DFT results

[PW91] NiFe (Pm-3m): electronic density of states near the Fermi level (within about 0.2 eV) = 1.554 states/eV per atom, average band velocity magnitude at E_F = 2.737 10⁵ m/s, degree of spin polarisation around E_F = -78.91 %, largest on-site spin moment = 2.804 μ_B; vs experiment: Fe0.5Ni0.5 (alloy, Fm-3m): ordered moment = 2.6 μB (for Fe, neutron diffraction and magnetometry)
[PBE] MgO (P63mc): lowest zone-center optical phonon frequency (negative if imaginary) = 80.85 cm⁻¹, mean high-frequency relative permittivity = 3.015, n_avg (long-wavelength limit, mean over directions) = 1.736, n_e − n_o = 0.006; vs experiment: MgO (Fm-3m): refractive index = 1.74 (at 589 nm); MgO (cubic, Fm-3m): electronic permittivity = 2.964
[PBEsol] SiSn (P63mc): lattice parameter a = 4.224 Å, cell parameter along the c axis = 6.960 Å, calculated density = 4.534 g/cm^3, mean nearest-neighbour distance = 2.591 Å
[LDA] ZrNbO4 (P-4m2) (remark: doubtful: it includes the strain energy of another functional's geometry): formation enthalpy = -3.28 eV/atom
[MACE-MPA-0 (machine-learned potential)] InGaNAs (P3m1): lowest zone-center optical phonon frequency (negative if imaginary) = 69.97 cm⁻¹
[PBE+D3] CsLaS2 (R-3m): volume per atom = 32.7 Å³/atom
[PBEsol] sinoite (Si2N2O), ε_biax = -1.5% in the (001) plane: static ε_r = 6.2; vs experiment: Si2N2O (Cmc21): static permittivity = 6.1 (ceramic, sintered with lithium oxide additive)
[PBE+U] NaNi2O3 (C2/m): magnetization M = 0.50 μB per atom
[PBEsol] ZnSnO3 (C2/m): volume per atom = 12.8 Å³/atom
[MACE-MPA-0 (machine-learned potential)] CoRuAl2 (P4/mmm), uniaxial ε_[001] = +3%, ε_⊥ = 0 (remark: without LO-TO splitting): top zone-centre optical mode = 317 cm⁻¹
[PBE] HfMoO5 (C2/m), ε_[100] = -1.6%, uniaxial: E(ε) − E(0) = 2.011 meV per atom, uniaxial normal stress (compression negative) = -2.655 GPa
[r²SCAN] HfZr (R-3m): formation enthalpy = 0.08 eV/atom
[SevenNet-l3i5 (machine-learned potential)] GaInAsSb (P3m1): volume per atom = 29.7 Å³/atom
[r²SCAN] HfRh3 (Pm-3m): lattice parameter a = 3.913 Å, calculated density = 13.51 g/cm^3, mean nearest-neighbour distance = 2.767 Å; vs experiment: a = 3.911 Å (diffraction)
[PBE] MoReTe4 (P-6m2), at 3 GPa (remark: doubtful: the k-mesh, or the interpolation on it, may be too coarse): DOS at E_F = 0.614 states/eV per atom, degree of spin polarisation around E_F = 38.82 %
[PBE] SnWO5 (Pm): calculated density = 6.485 g/cm^3, mean nearest-neighbour distance = 1.900 Å, lattice parameter a = 3.824 Å, unit cell dimension b = 3.793 Å, cell parameter along the c axis = 6.827 Å, ∠(a, c) of the conventional cell = 98.51 deg
[PET-OMAD-S (machine-learned potential)] Sn4Ge7Si (P3m1), under +2.25% shear between [0001] and [11-20]: E(ε) − E(0) = 0.970 meV per atom, shear stress τ = 0.517 GPa
[PBEsol] YScIn2N4 (P2/m): minimum first-shell coordination distance d_min of Y = 2.337 Å, maximum first-shell Y–neighbour separation r_max = 2.342 Å
[PBE+D3(BJ)] NaAuClI (Pmm2), in the unit cell of CuAuClI: ⟨d⟩ from the Na site to its 8 NNs = 2.792 Å
[LAK] Na2CaNI (P4/mmm): formation enthalpy = -0.76 eV/atom
[LDA] rhombohedral GeTe: calculated bandgap = 0.59 eV; vs experiment: optical gap = 0.5 eV
[EAM (force field)] Fe2CoNi (Pmmm): volume per atom = 11.4 Å³/atom
[PBE+D3(BJ)] In3TeSeS (Cm), ε_biax = +2% in the (100) plane: volume per atom = 31.6 Å³/atom
[PET-OMat-S (machine-learned potential)] InGa3As2Sb2 (Amm2), ε_biax = +4.5% in the (010) plane: volume per atom = 30.4 Å³/atom